Simulation summary

1. spinel CdCr2S4 (Fd-3m), +1% biaxial strain in the (001) plane: PBE+U maximum site-projected spin moment 3.002 μ_B [observed: unstrained CdCr2S4 (normal cubic spinel, Fd-3m): ordered moment = 3 μB (single crystal, for Cr, 2 K, SQUID magnetometry)]
2. Cs2NaAlCl6 (Fm-3m): SevenNet-l3i5 (machine-learned potential) cell volume per atom 29 A^3/atom
3. ordered Sc$_{0.5}$In$_{0.5}$N (R$\bar{3}$m, No. 166), +1.5% [0001] uniaxial strain: PBE (remark: doubtful) effective mass of electrons 0.68 m_0
4. W$_{3}$NbS$_{3}$Se$_{5}$ (Cm, No. 8): GFN1-xTB (tight binding) cell volume per atom 18 A^3/atom